First-principles data

Q: What does Hartree-Fock give for monoclinic LaInZnTeSe2 in Pm, monoclinic?
A: The atomic volume is 40.3 A^3/atom.

Q: What does PBEsol give for orthorhombic CaO3 in Aea2, orthorhombic?
A: The atomic volume is 12.0 A^3/atom.

Q: What does PBEsol give for tetragonal Zr5VRu4 in P4/mmm, tetragonal (remark: not the ground state; doubtful)?
A: The atomic volume is 17.0 A^3/atom.

Q: What does PBEsol give for hexagonal KZnSb in P63/mmc, hexagonal?
A: The atomic volume is 30.0 A^3/atom.
Experiment gives it a volume of 31.24 Å³/atom (diffraction).

Q: What does r²SCAN+D3(BJ)-ATM give for trigonal KPtO6I in P312, trigonal?
A: The atomic volume is 15.4 A^3/atom.

Task: estimate the PET-MAD-S 1.6+D3(BJ) (machine-learned potential) result for tetragonal Li2V2Os2SnPb in P-4m2, tetragonal.
Answer: atomic volume 15.0 A^3/atom

Task: estimate the LDA result for cubic CsBH4 in F-43m, cubic.
Answer: atomic volume 14.8 A^3/atom

Q: What does PET-OMat-S (machine-learned potential) give for tetragonal RuCo4Al5 in P4/mmm, tetragonal?
A: The atomic volume is 12.0 A^3/atom.

Q: What does SevenNet-l3i5 (machine-learned potential) give for orthorhombic RuCoNiCu2Al5 in Amm2, orthorhombic?
A: The atomic volume is 12.7 A^3/atom.

Q: What does r²SCAN+D4 give for tetragonal In5P2As3 in I-4m2, tetragonal?
A: The atomic volume is 27.1 A^3/atom.

Q: What does r2SCAN give for double perovskite Ca2AlTaO6?
A: The atomic volume is 11.1 A^3/atom.

Q: What does PET-OMat-S (machine-learned potential) give for Fe2Co4Ni3Pd in P1?
A: The atomic volume is 11.5 A^3/atom.